Computed values

formula & space group & method & calculated minimum direct band gap [eV] & observed \\
\hline
SrHgO2 & R-3m & HSE & 4.20 & - \\
PbCu₂O₂ & C2/c, monoclinic & HSE & 1.66 & band gap = 1.7 eV (powder, optical measurement) \\